Simulation summary

formula	space group	case	measured	method	remark	result
Na2YInI6	R3, No. 146	-	-	DD-RSH-CAM	-	theoretical widest DOS gap near the Fermi level EF 4.232 eV; theoretical HOMO-LUMO gap 4.232 eV
PbBPO5	P3121, No. 152	neutral O interstitial, 24-site supercell	-	DFT-HSE06	-	theoretical widest DOS gap near the Fermi level EF 5.589 eV; theoretical HOMO-LUMO gap 5.589 eV
Mg3N2	Ia-3	Ge substituting for N (site 2 of 2), 1 in 16	undoped Mg3N2 (anti-bixbyite, Ia-3): band gap = 2.8 eV	DD-r²SCANH	doubtful	theoretical widest DOS gap near the Fermi level EF 1.582 eV
Bi2Sb4Te9	P3m1, No. 156	neutral Te vacancy (site 3 of 9), 45-site supercell	-	DD-RSH-CAM	-	theoretical widest DOS gap near the Fermi level EF 0.556 eV; theoretical HOMO-LUMO gap 0.556 eV
Ba2HgPSb	P-1, No. 2	neutral O in an interstitial position, 30-site supercell	-	r²SCAN+D4	-	theoretical widest DOS gap near the Fermi level EF 0.520 eV; theoretical HOMO-LUMO gap 0.520 eV
Mg5Zn3O8	P2/m	neutral O vacancy (site 2 of 4), 32-atom cell	-	vdW-DF2	-	theoretical widest DOS gap near the Fermi level EF 2.064 eV; theoretical HOMO-LUMO gap 2.064 eV
Cd7S5Se2	I-4m2, No. 119	neutral Se interstitial, 28-site supercell	-	DFT-PBEsol	-	theoretical widest DOS gap near the Fermi level EF 0.601 eV; theoretical HOMO-LUMO gap 0.601 eV
beta-Si3N4	P63/m	Au substituting for Si, 1 in 18	undoped Si3N4 (amorphous): band gap = 5.0 eV (298 K)	DFT-r2SCAN	-	theoretical widest DOS gap near the Fermi level EF 3.334 eV; theoretical HOMO-LUMO gap 0.435 eV
Sr2PdTeO6	C2/m, No. 12	-	-	optB86b-vdW	-	theoretical widest DOS gap near the Fermi level EF 1.343 eV; theoretical HOMO-LUMO gap 1.343 eV
BaRuSbO6	P312, No. 149	-	-	DFT-HSE06	-	theoretical widest DOS gap near the Fermi level EF 1.942 eV; theoretical HOMO-LUMO gap 1.942 eV; largest on-site spin moment 2.143 Bohr magnetons
K2Zn3O4	C2/c, No. 15	-	-	DFT-PBEsol	-	theoretical widest DOS gap near the Fermi level EF 1.468 eV; theoretical HOMO-LUMO gap 1.468 eV
Y6ScAlN8	P2/m, No. 10	neutral Sc interstitial, 32-site supercell	-	DFT-HSE06	-	theoretical widest DOS gap near the Fermi level EF 1.046 eV; theoretical HOMO-LUMO gap 0.000 eV
TaSe2H	R3m, No. 160	-	-	M08-SO	-	theoretical widest DOS gap near the Fermi level EF 4.370 eV; theoretical HOMO-LUMO gap 4.370 eV
Li3LaAt6	C2, No. 5	neutral Li vacancy (site 3 of 3), 30-site supercell	-	DFT-HSE06	-	theoretical widest DOS gap near the Fermi level EF 3.636 eV; theoretical HOMO-LUMO gap 0.000 eV
ordered W0.25Mo0.75Se2	Imm2, No. 44	neutral Se vacancy (site 3 of 4), 24-site supercell	-	CAM-B3LYP	-	theoretical widest DOS gap near the Fermi level EF 2.628 eV; theoretical HOMO-LUMO gap 2.628 eV
Sn2Ge2Se3Te	Pm	-	-	AK13	-	theoretical widest DOS gap near the Fermi level EF 1.126 eV; theoretical HOMO-LUMO gap 1.126 eV
InGa2Al3Sb6	Cm	Hg substituting for Ga (site 2 of 2), 1 in 6	-	DFT-HSE06	-	theoretical widest DOS gap near the Fermi level EF 0.909 eV; theoretical HOMO-LUMO gap 0.000 eV
LaScO3	P21/m, No. 11	-	LaScO3 (Pnma): band gap = 6.0 eV (onset of optical conductivity)	HISS	-	theoretical widest DOS gap near the Fermi level EF 6.040 eV; theoretical HOMO-LUMO gap 6.040 eV
ordered In0.2Ga0.8P	R3m, No. 160	Zn substitutional on Ga (site 2 of 4), 25% Zn substitution	-	DFT (LDA)	-	theoretical widest DOS gap near the Fermi level EF 0.770 eV; theoretical HOMO-LUMO gap 0.000 eV
ordered Mg0.5Cd0.5S	R3m, No. 160	neutral Mg interstitial, 32-site supercell	-	DFT-HSE06	-	theoretical widest DOS gap near the Fermi level EF 1.549 eV; theoretical HOMO-LUMO gap 0.830 eV
Ga2S2Te	I41md	Sb substituting for S, 1 in 12	-	r²SCANh	doubtful: a missing or small moment may come from starting with too little spin, or none	theoretical widest DOS gap near the Fermi level EF 1.925 eV; net magnetic moment of the simulation cell (spin only) 0.000 Bohr magnetons; largest on-site spin moment 0.000 Bohr magnetons
Pb2TiSnO6	R3, No. 146	Al substitutional on Pb (site 2 of 2), substituted fraction x = 1/8	-	r²SCAN+rVV10	-	theoretical widest DOS gap near the Fermi level EF 2.739 eV; theoretical HOMO-LUMO gap 0.183 eV
Li4SSe	P4/mmm	-	-	RS-DDH	-	theoretical widest DOS gap near the Fermi level EF 4.501 eV; theoretical HOMO-LUMO gap 4.501 eV
Sr2OTe	P4/nmm	P substituting for Te, 1 in 8	-	HISS	doubtful	theoretical widest DOS gap near the Fermi level EF 1.579 eV
Zn6S5Se	C222, No. 21	neutral Se interstitial, 24-site supercell	-	DFT-HSE06	-	theoretical widest DOS gap near the Fermi level EF 2.518 eV; theoretical HOMO-LUMO gap 2.518 eV
TlCuS	P4/nmm, No. 129	-	-	DFT-HSE06	-	theoretical widest DOS gap near the Fermi level EF 0.644 eV; theoretical HOMO-LUMO gap 0.644 eV
LiHAlPO5	P-1, No. 2	Sn substitutional on P, substituted fraction x = 1/4	-	DD-RSH-CAM	doubtful	theoretical widest DOS gap near the Fermi level EF 6.564 eV
Pb3CdSn2Se6	P1, No. 1	neutral Se vacancy (next to 2 Cd, 2 Pb and 2 Sn), 24-site supercell	-	DFT-PBEsol	-	theoretical widest DOS gap near the Fermi level EF 0.232 eV; theoretical HOMO-LUMO gap 0.232 eV
MgIn2HfO6	R3, No. 146	-	-	mTASK	-	theoretical widest DOS gap near the Fermi level EF 4.367 eV; theoretical HOMO-LUMO gap 4.367 eV
SrYCuSe3	P21/m, No. 11	As substitutional on Se (next to 1 Cu), substituted fraction x = 1/12	-	DFT-HSE06	-	theoretical widest DOS gap near the Fermi level EF 1.358 eV; theoretical HOMO-LUMO gap 0.000 eV
FrAg3S2	P-3m1, No. 164	P substitutional on S, substituted fraction x = 1/12	-	DFT-HSE06	doubtful: a hybrid seldom loses a moment, so this one has probably kept a false state from its start	theoretical widest DOS gap near the Fermi level EF 2.623 eV; theoretical HOMO-LUMO gap 0.000 eV; net magnetic moment of the simulation cell (spin only) 0.000 Bohr magnetons; largest on-site spin moment 0.000 Bohr magnetons
MgCd2Zn2Se5	R3m, No. 160	-	-	DD-RSH-CAM	-	theoretical widest DOS gap near the Fermi level EF 2.420 eV; theoretical HOMO-LUMO gap 2.420 eV